Crystal; Symmetry; System; Functional; Result; observed
Fe11VY; Imm2; -; r²SCAN + SOC; "magnetocrystalline anisotropy constant 0.30 MJ/m³; magnetocrystalline anisotropy energy 0.027 meV per magnetic atom; μ₀H_a 0.45 T; dimensionless magnetic hardness (κ) 0.37; BH_max limit 440 kJ/m³; spin-only saturation magnetization μ₀M_s 1.68 T"; -
TlCdFe2I8; P1; 57Fe Mössbauer spectrum; r²SCAN+rVV10; average isomer shift relative to α-Fe 0.53 mm/s; -
TiMnCs2Te4; Fddd; -; r²SCAN+rVV10; mean atomic volume 40.2 Å^3/atom; -
RhEuGe3; I4mm; -; DFT (r2SCAN); bulk modulus 96 GPa; bulk modulus = 73 GPa (powder, synchrotron XRD in helium)
Pt4Mg9Y11; Cmmm; -; DFT (r2SCAN); heat of formation -0.57 eV per atom; -
TlLuBeS3; Cmcm; -; DFT (r2SCAN); effective mass of electrons 1.50 m_0; -
ordered YSe0.5S0.5; R-3m; -; DFT (r2SCAN); DOS(EF) 0.33 per eV per atom; -
Y3Pd2Ag; P4/mmm; -; DFT (r2SCAN); "reflectivity (450 nm) 32 %; reflectivity (550 nm) 44 %; reflectivity (633 nm) 60 %; reflectivity (650 nm) 61 %"; -
C4H8Cl2GeO2; C2/c; -; r²SCAN+rVV10; "magnitude of CQ(O) 11.0 MHz; highest nuclear quadrupole resonance frequency of oxygen 3.01 MHz; EFG Vzz (Cl) 14.4 ×10²¹ V/m²; EFG asymmetry parameter η at the Cl site 0.05; magnitude of CQ(Cl) 28.4 MHz; highest nuclear quadrupole resonance frequency of chlorine 14.2 MHz"; -
SnAlAu6; C2/m; -; DFT (r2SCAN); "⟨q_Bader⟩(Au) -0.47 e; ⟨q_Bader⟩(Al) 1.98 e; ⟨q_Bader⟩(Sn) 0.84 e"; -
Zr2NiAl; P-1; -; DFT (r2SCAN); "ε1 at 633 nm -3.6; ε2 at 633 nm 20"; -
La8PSe4S3; R-3m; -; r²SCAN+rVV10; "unscreened Drude ħω_p 3.59 eV; lowest bare plasma energy over all polarisations 2.89 eV; lowest plasmon energy ħω_pl 2.06 eV; optical transparency window width ΔE above the plasmon 0.00 eV; plasmonic quality factor −ε1/ε2 at 633 nm 0.57; absorptance averaged over the solar spectrum in the opaque limit 46 %"; -